| Formula | Space group | System | Theory | Remark | Result | observed |
|---|---|---|---|---|---|---|
| AlGaN4ScY | Pm | - | DFT (PBEsol) | - | VRH shear modulus G 40.48 GPa; Hill Young's modulus E_H 111.3 GPa; highest zone-center phonon frequency of the computed cell 751.5 cm⁻¹; E_mix (ref. ScGaAl2N4 and ScGaY2N4, both Pm) 10.84 meV atom⁻¹; Poisson's ratio (Voigt–Reuss–Hill average) 0.375; polycrystalline longitudinal elastic wave velocity v_l 6.687 km s⁻¹ | - |
| 4H-silicon carbide | P6_3mc | (10-10) facet, 5.3-Å-thick slab passivated with hydrogen | DFT (PBEsol) | - | surface energy referenced to the bulk and molecular H2 -0.018 J/m2 | - |
| VSi2 | - | (001) film, about 10 Å thick, with Ta for the outermost V | SCAN | - | work function 3.9 eV | - |
| tungsten | Im-3m | (111) facet, slab thickness = 3.6 Å | DFT (PBE) | doubtful: it includes the strain energy of another functional's geometry | E_surf 3.6 J/m2 | W (Im-3m): mean surface energy = 2.9 J/m² |
| NaLaO2 | R-3m | (11-20) surface, 7.2 Å film | SCAN | - | ionization potential 3.9 eV | - |
| Pb2ZrTiO6 | P4mm | neutral O vacancy (next to 1 Zr), 30-atom cell, from the pure elements | MACE-MPA-0 (machine-learned potential) | - | formation energy 4.9 eV | - |
| NbNiO4 | P2/c | (001) facet, slab thickness = 9.9 Å | hybrid DFT (HSE06) | - | total magnetic moment per atom 0.2 μB per atom | - |
| alpha-tin monoxide | - | ultrathin sheet, 4-layer-thick film | DFT-LDA | doubtful: the gap is so narrow that the bands may be crossed or inverted | theoretical E_g (direct) 1.690 eV | bulk SnO (P4/nmm): smallest direct gap = 2.5 eV |
| AlCdInO4 | R3m | Sn incorporated on the In sublattice, +1.5% biaxial strain in the (0001) plane (indexed on the ordered cell), 1 in 4 | SevenNet-0 (machine-learned potential) | - | substitution energy 0.2 eV | - |
| 2H-CuInO2 | P63/mmc | (11-20) surface, 5.0 Å film | r2SCAN+rVV10 | - | EA 4.1 eV | - |
| rock-salt KCl | Fm-3m | (001) surface, 18.7 Å film | DFT (PBEsol) | - | mean nearest-neighbour (NN) spacing 3.103 Å; geometric slab thickness excluding atomic radii 15.63 Å | - |
| MoC | - | (10-10) film, about 8 Å thick, with As for the outermost C | DFT (PBE) | - | work function 4.9 eV | - |
| SnReS4 | P-6m2 | Br substituting for S (next to 3 Re), 1 in 16 | optB88-vdW | - | density of states N(E) averaged over approximately E_F ± 0.4 eV 0.491 states/eV per atom | - |
| AlIn2P3 | Imm2 | (010) facet, slab thickness = 12.2 Å | PBE+D3(BJ) | doubtful: it includes the strain energy of another functional's geometry | E_surf 0.9 J/m2 | - |
| IrSi2Ti | Pmn2_1 | (100) facet, slab thickness = 3.9 Å | DFT (PBE) | - | mean nearest-neighbour (NN) spacing 2.459 Å; geometric slab thickness excluding atomic radii 2.312 Å; shortest interatomic contact 2.424 Å | - |
| zinc-blende indium phosphide | - | neutral H in an interstitial position, indium-rich, 32 atoms/cell | MACE-MPA-0 (machine-learned potential) | - | formation energy 1.0 eV | - |
| Ag2NiSn | Pmn2_1 | (100) facet, slab thickness = 4.6 Å | DFT (PBEsol) | - | work function 4.4 eV | - |
| LiPt2Sn | P63/mmc | Ni substituting for Li, 1 in 8 | DFT (PBEsol) | - | density of states N(E) averaged over approximately E_F ± 0.4 eV 0.506 states/eV per atom | - |
| Hf2N3Nb | Immm | (001) facet, slab thickness = 9.5 Å | DFT (PBEsol) | - | work function 3.6 eV | - |
| ordered YSc1.5In0.5N3 | C2/m | neutral In-on-Y antisite defect, vs. pure elements, 24 atoms/cell | DFT (PBEsol) | - | formation energy 4.0 eV | - |
| CHf2N | R-3m | (11-20) facet, slab thickness = 6.4 Å | DFT (PBEsol) | - | work function 3.5 eV | - |
| calcite-type gallium borate | R-3c | Si incorporated on the Ga sublattice, 1 of 8 replaced | rVV10 | doubtful: it includes the strain energy of another functional's geometry | substitution energy 0.9 eV | - |
| ordered CdS0.5Se0.5 | P-4m2 | I incorporated on the S sublattice, 1 of 8 replaced | DFT (PBEsol) | - | theoretical maximum bandgap in the neighbourhood of the Fermi energy 0.679 eV; theoretical energy gap between occupied and unoccupied states 0.000 eV | - |
| SrCuO2 | Cmcm | - | MACE-MPA-0 (machine-learned potential) | - | E_form -1.9 eV atom⁻¹ | - |
| ordered La3AgSi0.5Ge0.5S7 | P3 | - | DFT (r2SCAN) | - | E_form -1.8 eV atom⁻¹ | - |
| CMoNTa | P-6m2 | (11-20) facet, slab thickness = 7.3 Å | DFT (r2SCAN) | - | mean nearest-neighbour (NN) spacing 2.061 Å; geometric slab thickness excluding atomic radii 5.907 Å; shortest interatomic contact 1.995 Å | - |
| ordered Sn0.5Ge0.5Si4Pb | Cm | - | DFT (PBEsol) | - | E_mix (ref. Sn3GeSi8 and Pb3GeSi8, both Cm) 2.132 meV atom⁻¹ | - |
| ordered TiNCl0.5Br0.5 | Pmm2 | - | DFT-LDA | doubtful: it includes the strain energy of another functional's geometry | E_form -2.0 eV atom⁻¹ | - |
| ordered In0.8Ga0.2Sb | Imm2 | (100) facet, slab thickness = 9.1 Å | PW91 | - | ionization potential 4.5 eV | - |
| TiPtSTe3 | Pm | - | r2SCAN+rVV10 | doubtful | density of states N(E) averaged over approximately E_F ± 0.2 eV 0.173 states/eV per atom | - |
| N4NbTiZr2 | C2/m | (010) facet, slab thickness = 6.3 Å | DFT (PBEsol) | doubtful: it includes the strain energy of another functional's geometry | E_surf 2.9 J/m2 | - |
| AlGaO3 | R-3 | (0001) facet, slab thickness = 13.3 Å | DFT-LDA | - | theoretical E_g (direct) 3.703 eV | AlGaO3 (alloy, R-3c): band gap = 6.45 eV (film, XPS energy-loss onset) |